Computed values

According to DFT (r2SCAN), silver(I) phosphate (space group C2) has a formation energy of -1.20 eV/atom. Measurements on Ag3PO4 (cubic, P-43n) find a formation enthalpy of -990 kJ/mol (298 K).
At the DFT (r2SCAN) level, KCd4Bi3 (space group R-3m) shows a rigidity modulus of 11 GPa and a Young's modulus of 29 GPa.
According to r²SCANh, Sr2ZnWO6 (space group P21/c) has a formation energy of -2.70 eV/atom.
According to DFT (r2SCAN), ReB (space group Cmcm) has a formation energy of -0.09 eV/atom.
At the DD-r²SCANH level, dilithium oxalate (space group C2/m) shows a difference between the lowest direct and fundamental band gaps (E_dir − E_g) in DD-r2SCANH of 0.39 eV.
According to r²SCAN+U, Mn2TiO5 (space group P-1) has a mean atomic volume of 10.6 A^3/atom.
At the HSEsol level, Al2SbAs (space group P-4m2) shows a theoretical min. direct gap of 1.28 eV, a mass density of 4.08 g/cm³ and a decomposition energy ΔE_d (compound minus competing phases) of 35 meV/atom.
At the DFT (r2SCAN) level, lanthanum triiodide (space group P-6) shows a theoretical electronic band gap of 2.61 eV. As measured, LaI3 (Cmcm) has a band gap of 3.3 eV.
According to r²SCAN+rVV10, TlSBr7 (space group R3) has a formation energy of -0.22 eV/atom.
According to DFT (r2SCAN), bonaccordite (Ni2FeO2(BO3)) has a theoretical electronic band gap of 0.75 eV.
At the r²SCAN+rVV10 level, Sr2NiO3Cl (space group P4/nmm) (remark: the magnetic order is undecided) shows a largest atomic magnetic moment of 0.90 Bohr magnetons, a saturation magnetization of 0.11 T, an unsigned degree of spin polarisation at E_F of 100 % and a FM stabilisation energy against the most favourable competing order of 0.0 meV per magnetic atom.
At the r²SCAN linear response, mean field level, Rb2MnCl5 (space group P4/mmm) shows a T_N^MFA (linear response) of 227 K.
At the DFT (r2SCAN) level, Sc6CdZnN2 (space group Fm-3m) shows a mass density of 4.57 g/cm³, an E_coh of 4.73 eV/atom and an electronic DOS g(E_F) of 0.18 per eV per atom.
At the DFT (r2SCAN) level, Mn3GaC (space group Pm-3m) shows a largest atomic magnetic moment of 3.07 Bohr magnetons, a saturation magnetization of 0.00 T, an unsigned degree of spin polarisation at E_F of 0.0 % and a FM stabilisation energy against the most favourable competing order of -16 meV per magnetic atom. In experiments on it, the ordered moment is 1.8 μB (for Mn, neutron diffraction) and the saturation moment per atom is 0.6622 μB (powder, in a saturating field, 4.2 K, high-field magnetisation).
At the DD-r²SCANH with spin-orbit coupling level, KAlICl3 (space group Pnma) shows a theoretical electronic band gap of 7.14 eV.
At the DFT (r2SCAN) level, ScPdP (space group Pnma) shows a total magnetic moment per atom of 0.00 Bohr magnetons per atom.